{"compound": "Hf2BTe", "space_group": "R-3m", "method": "HSE12s", "cell volume per atom [Å³ per atom]": 18.9}
{"compound": "tungsten(III) chloride", "space_group": "R-3c", "method": "PBEsol", "remark": "doubtful: a missing or small moment may come from starting with too little spin, or none", "cell volume per atom [Å³ per atom]": 20.4}
{"compound": "orthorhombic magnesium silicon nitride", "method": "MACE-MPA-0 (machine-learned potential)", "cell volume per atom [Å³ per atom]": 10.9}
{"compound": "NiV2Te4", "space_group": "C2/m", "method": "r2SCAN", "cell volume per atom [Å³ per atom]": 21.3}
{"compound": "Al2NP", "space_group": "R3m", "system": "-3% biaxial strain in the (0001) plane", "method": "rSCAN", "cell volume per atom [Å³ per atom]": 14.2}
{"compound": "rhombohedral potassium niobate", "space_group": "R3m", "method": "TM", "cell volume per atom [Å³ per atom]": 13.1, "observed": "KNbO3 (P4mm): volume = 12.98 Å³/atom (diffraction)"}
{"compound": "BaCa3S4", "space_group": "P4/mmm", "system": "pressure: 2 GPa", "method": "SevenNet-0 (machine-learned potential)", "cell volume per atom [Å³ per atom]": 25.4}
{"compound": "TaNb4Mo", "space_group": "Cmmm", "system": "-1% uniaxial strain along [100]", "method": "HSE06", "cell volume per atom [Å³ per atom]": 17.3}
{"compound": "NaRbTa2S4", "space_group": "P-3m1", "method": "TPSS", "cell volume per atom [Å³ per atom]": 19.4}
{"compound": "Sn2GeSi5", "space_group": "P3m1", "system": "+1.6% biaxial strain in the (0001) plane", "method": "r2SCAN", "cell volume per atom [Å³ per atom]": 24.5}
{"compound": "InGaAl2P2Sb2", "space_group": "P2", "system": "under biaxial strain of -1.2% in the (001) plane", "method": "r2SCAN", "cell volume per atom [Å³ per atom]": 25.5}
{"compound": "LuInSe2", "space_group": "R-3m", "method": "PBEsol", "cell volume per atom [Å³ per atom]": 26.2}
{"compound": "rhombohedral Al4C3", "space_group": "R-3m", "system": "-2% biaxial strain in the (10-10) plane", "method": "PBEsol", "cell volume per atom [Å³ per atom]": 11.1, "observed": "unstrained Al4C3 (R-3m): volume = 11.42 Å³/atom (diffraction)"}
{"compound": "PbSi3Ge4", "space_group": "R3m", "method": "rev-vdW-DF2", "cell volume per atom [Å³ per atom]": 24.7}
{"compound": "Hf3Si2", "space_group": "P4/mbm", "system": "under biaxial strain of -1% in the (001) plane", "method": "r2SCAN", "cell volume per atom [Å³ per atom]": 17.7}
{"compound": "PdZr2", "space_group": "I4/mcm", "method": "r2SCAN+SOC", "cell volume per atom [Å³ per atom]": 20.1, "observed": "PdZr2 (I4/mmm): volume = 19.87 Å³/atom (diffraction)"}
{"compound": "InAlB2P4", "space_group": "Pmm2", "method": "PET-OMat-S (machine-learned potential)", "cell volume per atom [Å³ per atom]": 17.0}
{"compound": "chalcopyrite MgSiAs2", "space_group": "I-42d", "system": "at 1 GPa", "method": "PBEsol", "cell volume per atom [Å³ per atom]": 23.0}
{"compound": "Ca4TeSeF4", "space_group": "Cmmm", "method": "PET-MAD-S 1.6+D3(BJ) (machine-learned potential)", "cell volume per atom [Å³ per atom]": 18.4}
{"compound": "CoPt3Si8", "space_group": "Cmmm", "method": "r2SCAN", "cell volume per atom [Å³ per atom]": 15.0}
{"compound": "TiPt2S2Se4", "space_group": "Cm", "method": "rVV10", "cell volume per atom [Å³ per atom]": 21.5}
{"compound": "SnSi2", "space_group": "P3m1", "system": "under biaxial strain of +3.6% in the (0001) plane", "method": "r2SCAN", "cell volume per atom [Å³ per atom]": 26.1}
{"compound": "ScRh2NiB", "space_group": "P4/mmm", "method": "MACE-MPA-0 (machine-learned potential)", "cell volume per atom [Å³ per atom]": 13.3}
{"compound": "Ga4Al2P3As3", "space_group": "P-4m2", "system": "uniaxial [100] strain of +4.5%", "method": "r2SCAN", "cell volume per atom [Å³ per atom]": 22.0}
{"compound": "CdPbSe2", "space_group": "P4/mmm", "method": "PET-OMat-S (machine-learned potential)", "cell volume per atom [Å³ per atom]": 27.0}
{"compound": "Mg3Cd3Se2Te4", "space_group": "P3m1", "system": "under biaxial strain of +1% in the (0001) plane", "method": "LDA", "cell volume per atom [Å³ per atom]": 31.3}
{"compound": "LiYRhP", "space_group": "F-43m", "method": "PBEsol", "cell volume per atom [Å³ per atom]": 15.1}
{"compound": "HfAuAg2", "space_group": "I4/mmm", "method": "rSCAN", "cell volume per atom [Å³ per atom]": 17.9}
{"compound": "LaScIr", "space_group": "P4/nmm", "method": "rSCAN", "cell volume per atom [Å³ per atom]": 23.9}
{"compound": "ZrHf2O6", "space_group": "Cm", "method": "MACE-MPA-0 (machine-learned potential)", "cell volume per atom [Å³ per atom]": 13.4}
{"compound": "WTa3", "space_group": "Immm", "method": "r2SCAN+SOC", "cell volume per atom [Å³ per atom]": 17.4}
{"compound": "Ge4S2Se5Te", "space_group": "P3m1", "method": "optB88-vdW", "cell volume per atom [Å³ per atom]": 24.1}